Computed values

formula, symmetry, case, functional, result, measured
Ti2CrN3, Immm, -, GGA-PBEsol, a-axis length 2.953 Å; lattice constant b 4.170 Å; c-axis lattice parameter 8.768 Å; D_calc 5.836 g/cm³; nearest-neighbor distance averaged over all atoms 2.055 Å; shortest interatomic distance 2.049 Å, -
LuIn3, Pm-3m, -, GGA-PBEsol, a-axis length 4.510 Å; D_calc 9.400 g/cm³; nearest-neighbor distance averaged over all atoms 3.189 Å; shortest interatomic distance 3.189 Å, a = 4.553 Å (diffraction)
TiWCN, P3m1, -, GGA-PBE, a-axis length 2.917 Å; c-axis lattice parameter 5.612 Å; D_calc 10.35 g/cm³; nearest-neighbor distance averaged over all atoms 2.176 Å; mean interatomic distance between tungsten and its 6 nearest neighbouring atoms 2.167 Å, -
Al6As2PSb3, P31m, -, GGA-PBEsol, a-axis length 7.186 Å; c-axis lattice parameter 6.849 Å, -
ordered Ga0.5Al0.5P, P3m1, "Sn-for-Al substitution (Sn_Al), sublattice concentration 1/9", GGA-PBEsol, a-axis length 3.881 Å; c-axis lattice parameter 6.307 Å; mean dopant-site bond length (CN = 4) 2.527 Å; relative variation of the volume per atom 1.321 %, -
Cd2HgSeTe2, P3m1, -, GGA-PBEsol, a-axis length 4.507 Å; c-axis lattice parameter 11.03 Å; D_calc 6.499 g/cm³; nearest-neighbor distance averaged over all atoms 2.733 Å; shortest interatomic distance 2.665 Å, -
wurtzite AlP, P63mc, "C substituting for P, 1 in 18", GGA-PBE, a-axis length 3.848 Å; c-axis lattice parameter 6.314 Å; mean dopant-site bond length (CN = 4) 2.009 Å; relative variation of the volume per atom -2.962 %, -
NbN, I41md, "Ge substituting for N, 5.56% Ge", LDA, a-axis length 2.901 Å; c-axis lattice parameter 10.31 Å; mean dopant-site bond length (CN = 6) 2.373 Å; relative variation of the volume per atom 3.269 %, -
SnPtS2Se2, P3m1, "Te substituting for S (next to 3 Pt), 1 in 8", PBE+D3(BJ), a-axis length 3.751 Å; mean dopant-site bond length (CN = 3) 2.659 Å, -
ordered Na0.5Li0.5C, C2, "Ba-for-Na substitution (Ba_Na) (14-fold site), sublattice concentration 1/6", GGA-PBE, a-axis length 6.750 Å; lattice constant b 6.588 Å; c-axis lattice parameter 9.740 Å; mean dopant-site bond length (CN = 14) 3.169 Å; relative variation of the volume per atom 8.817 %, -
NbWS4, -, "Sc-for-Nb substitution (Sc_Nb) in a sheet, sublattice concentration 1/6", GGA-PBEsol, a-axis length 3.244 Å; lattice constant b 5.646 Å; z_max − z_min of the atomic positions 3.156 Å; mean dopant-site bond length (CN = 6) 2.523 Å; ΔA_atom/A_atom 0.798 %, -
ordered MoS0.75Te1.25, Pm, -, PBE+D3(BJ), a-axis length 6.036 Å; lattice constant b 3.319 Å; c-axis lattice parameter 13.39 Å; D_calc 6.954 g/cm³; nearest-neighbor distance averaged over all atoms 2.559 Å; conventional unit-cell parameter β 95.76 deg, -
MoSeTe, Pmn21, "As-for-Te substitution (As_Te) (site 1 of 2), 12.5% As-doped", r2SCAN+D3(BJ), a-axis length 3.382 Å; lattice constant b 6.148 Å; c-axis lattice parameter 13.05 Å; mean dopant-site bond length (CN = 3) 2.536 Å; relative variation of the volume per atom -2.601 %, -
A15 Zr3Au, Pm-3n, "Ni-for-Au substitution (Ni_Au), sublattice concentration 1/8", GGA-PBEsol, a-axis length 5.436 Å; mean dopant-site bond length (CN = 12) 3.002 Å; relative variation of the volume per atom -0.713 %, -
tungsten digermanide, I4/mmm, "Mo-for-W substitution (Mo_W), sublattice concentration 1/9", GGA-PBEsol, a-axis length 3.304 Å; c-axis lattice parameter 8.202 Å; mean dopant-site bond length (CN = 10) 2.704 Å; relative variation of the volume per atom -0.073 %, -
InGaSbAs, R3m, -, GGA-PBEsol, a-axis length 4.314 Å; c-axis lattice parameter 21.11 Å; D_calc 5.582 g/cm³; nearest-neighbor distance averaged over all atoms 2.548 Å; shortest interatomic distance 2.453 Å, -
ScGe2SbTe5, P3m1, "Se-for-Te substitution (Se_Te) (next to 3 Sb), sublattice concentration 1/20", rVV10, a-axis length 4.271 Å; c-axis lattice parameter 17.25 Å; mean dopant-site bond length (CN = 3) 2.833 Å; relative variation of the volume per atom -0.757 %, -
WRuO4, P-421m, -, GGA-PBEsol, a-axis length 4.758 Å; c-axis lattice parameter 5.669 Å; D_calc 9.027 g/cm³; nearest-neighbor distance averaged over all atoms 1.933 Å; shortest interatomic distance 1.890 Å, -
tetragonal germanium(IV) oxide, -, "Sb-for-Ge substitution (Sb_Ge), sublattice concentration 1/8", GGA-PBEsol, a-axis length 4.503 Å; c-axis lattice parameter 2.954 Å; relative variation of the volume per atom 5.900 %, -
Ta3CN2, P-6m2, "vanadium-for-Ta substitution (next to 6 N), sublattice concentration 1/12", GGA-PBE, a-axis length 2.974 Å; c-axis lattice parameter 8.606 Å; mean dopant-site bond length (CN = 6) 2.198 Å; relative variation of the volume per atom -1.456 %, -
ordered W0.75Mo0.25O3, P4/mmm, -, GGA-PBEsol, a-axis length 7.608 Å; c-axis lattice parameter 3.804 Å; D_calc 6.332 g/cm³; nearest-neighbor distance averaged over all atoms 1.900 Å; mean interatomic distance between tungsten and its 6 nearest neighbouring atoms 1.903 Å, -
CdZn4Se5, I-4m2, -, GGA-PBEsol, a-axis length 4.032 Å; c-axis lattice parameter 28.77 Å; D_calc 5.459 g/cm³; nearest-neighbor distance averaged over all atoms 2.461 Å; shortest interatomic distance 2.441 Å, -
D019 Ti3Ga, -, "Al-for-Ga substitution (Al_Ga), sublattice concentration 1/6", r²SCAN, a-axis length 5.698 Å; c-axis lattice parameter 4.617 Å; mean dopant-site bond length (CN = 12) 2.833 Å; relative variation of the volume per atom 0.381 %, -
Ti3CN2, Immm, -, GGA-PBEsol, a-axis length 2.994 Å; lattice constant b 4.227 Å; c-axis lattice parameter 8.993 Å; D_calc 5.358 g/cm³; nearest-neighbor distance averaged over all atoms 2.111 Å; shortest interatomic distance 2.108 Å, -
beta-tritin tetranitride, -, "O-for-N substitution (O_N) (site 2 of 2), sublattice concentration 1/16", GGA-PBE, a-axis length 9.016 Å; c-axis lattice parameter 3.490 Å; mean dopant-site bond length (CN = 3) 2.158 Å; relative variation of the volume per atom -0.087 %, -
ScPb2TaO6, Amm2, -, GGA-PBE, a-axis length 8.170 Å; lattice constant b 5.847 Å; c-axis lattice parameter 5.951 Å, -
LaTa3O9, C2/m, "N-for-O substitution (N_O) (site 2 of 7), sublattice concentration 1/18", GGA-PBEsol, a-axis length 16.67 Å; lattice constant b 5.531 Å; c-axis lattice parameter 9.722 Å; mean dopant-site bond length (CN = 2) 1.963 Å; relative variation of the volume per atom 0.795 %, -
NaLiAl2Se4, C2221, -, GGA-PBEsol, a-axis length 9.136 Å; lattice constant b 9.609 Å; c-axis lattice parameter 9.165 Å, -
SnGe3Si2N8, Pm, -, r²SCAN, a-axis length 7.936 Å; lattice constant b 3.076 Å; c-axis lattice parameter 8.065 Å, -
Si4GeC3, P-43m, "P-for-Si substitution (P_Si), 12.5% P-doped", GGA-PBEsol, a-axis length 4.648 Å; mean dopant-site bond length (CN = 4) 1.988 Å; relative variation of the volume per atom -1.047 %, -
Sc5N4P, R-3m, "S-for-N substitution (S_N) (site 1 of 2), sublattice concentration 1/16", GGA-PBE, a-axis length 3.282 Å; c-axis lattice parameter 41.78 Å; mean dopant-site bond length (CN = 6) 2.441 Å; relative variation of the volume per atom 2.403 %, -
TiGeSi, Fdd2, -, GGA-PBEsol, a-axis length 4.876 Å; lattice constant b 8.616 Å; c-axis lattice parameter 8.356 Å, -